Calculated properties

[HSE] CrMoAs2 [Pmc21], at 12 GPa: volume = 13.9 Å³/atom
[WC] VNbC2 [P-6m2], at 5 GPa: density of electronic states g(E) within roughly 0.2 eV on either side of the Fermi level = 0.532 states/eV per atom, Fermi velocity averaged over the Fermi surface = 3.783 10⁵ m/s
[GGA-PBEsol] CdCr2VO6 [R3, No. 146], ordered R3 structure with 38% unlike-atom pairs: magnetization M = 0.70 Bohr magnetons per atom
[HSE06+D3] TiBr2Cl [Amm2, No. 38], fixed ZrBr2Cl cell: calculated band gap = 1.84 eV
[WC] ZnZrPd2 [P63/mmc, No. 194]: density of electronic states g(E) within roughly 0.2 eV on either side of the Fermi level = 0.538 states/eV per atom
[HSE] Cd3Be3SSe5 [Cm, No. 8]: ⟨d⟩ from the Be site to its 4 NNs = 2.296 Å
[GGA-PBEsol] Ag2AuGaF6 [C2/m, No. 12]: incompressibility = 56 GPa
[HSE] Pt2CoAl3 [P4/mmm] (remark: doubtful: it includes the strain energy of another functional's geometry): formation energy from the elements = -0.88 eV atom⁻¹
[r²SCAN] MgAu4P2 [P42/mnm, No. 136]: volume = 18.7 Å³/atom
[r²SCAN] CuMnO2 [P-1, No. 2], ε_biax = -1% in the (001) plane: volume = 11.3 Å³/atom; vs measured: unstrained CuMnO2 (C2/m): volume = 11.38 Å³/atom (diffraction)
[GGA-PBEsol] Pb3Ge3S2Se4 [P-3m1, No. 164]: formation energy from the elements = -0.39 eV atom⁻¹
[PET-OMAD-S (machine-learned potential)] Ga6N3PAs2 [P3m1, No. 156]: G_Hill = 42.99 GPa, VRH Young's modulus = 112.6 GPa, single-crystal elastic constant C11 = 144.5 GPa, single-crystal elastic constant C12 = 73.54 GPa, single-crystal elastic constant C13 = 62.00 GPa, single-crystal elastic constant C33 = 209.9 GPa
[PET-OMat-S+D3(BJ) (machine-learned potential)] PbCd3SeTe3 [Pmm2, No. 25]: volume = 36.1 Å³/atom
[MACE-MPA-0 (machine-learned potential)] Pd2CuIn [P4/mmm, No. 123]: G_Hill = 51.40 GPa, VRH Young's modulus = 136.1 GPa, single-crystal elastic constant C11 = 190.1 GPa, single-crystal elastic constant C12 = 89.70 GPa, single-crystal elastic constant C13 = 112.6 GPa, single-crystal elastic constant C33 = 150.6 GPa
[SCAN+rVV10] Zr2N2O [I4/mmm, No. 139], ε_biax = +2% in the (100) plane: total energy per atom referenced to zero strain = 7.788 meV per atom, average in-plane stress (σ_xx + σ_yy)/2 (tensile > 0) = 3.662 GPa
[PBEsol+DMFT] Sc5Fe4Ga [P4/mmm, No. 123]: largest paramagnetic-state d-shell local moment at long times = 1.350 μ_B, largest instantaneous d-shell magnetic moment = 2.114 μ_B, mass enhancement factor = 2.281